Computed values

With optB88-vdW, we obtain for Cd3PFI2 (Pm) a calculated band gap of 0.56 eV.
Calculations on Au1 P1 S2 (#8) (uniaxially strained by +0.8% along [001]) with HSE06+D3 yield a calculated band gap of 1.02 eV.
With HSE06, we obtain for C1 Ru2 (#58) a calculated band gap of 0.00 eV.
With mTASK, we obtain for Al2 As2 Ga1 P1 (#8) a calculated band gap of 2.63 eV.
With LDA, we obtain for Si4 Ta3 Te4 Zr1 (#107) ((001) plane strained biaxially by +2.4%, remaining dimensions unchanged) a calculated band gap of 0.00 eV.
With HSE06+D3(BJ), we obtain for S4 Se6 Sn4 Ti1 (#156) ((0001) biaxial strain, ε = +0.75%) a calculated band gap of 0.89 eV.
With rev-vdW-DF2, we obtain for Al1 W2 (#140) a calculated band gap of 0.00 eV.
With LDA, we obtain for CsNaAsH (P3m1) a calculated band gap of 0.95 eV.
With HSE06, we obtain for Se1 V1 (#194) (remark: not the ground state; doubtful) a calculated band gap of 1.27 eV.
With WC, we obtain for Ge1 Mo1 Si3 V1 (#8) ((100) biaxial strain, ε = +4.5%) a calculated band gap of 0.00 eV.
Calculations on Mg1 O4 Zn3 (#115) with revTPSS yield a calculated band gap of 1.13 eV. Experiment gives Mg0.25Zn0.75O (alloy, wurtzite, P63mc) a band gap of 3.8 eV (film, 300 K, optical absorption).
Calculations on Br3 I1 N1 V1 (#2) with r2SCANh yield a calculated band gap of 1.79 eV.
Calculations on V4 W1 Zr1 (#216) (at 9 GPa) with HSE06 yield a calculated band gap of 0.00 eV.
Calculations on Pd9InSb2 (P-3m1) (+6.75% shear strain between [0001] and [1-100]) with MS-B86bl yield a calculated band gap of 0.00 eV.
With HSE06, we obtain for Ta5Cr (P-3m1) a calculated band gap of 0.00 eV.
With DD-r2SCANH, we obtain for Hf1 Mg4 O8 Sn1 (#216) a calculated band gap of 5.91 eV.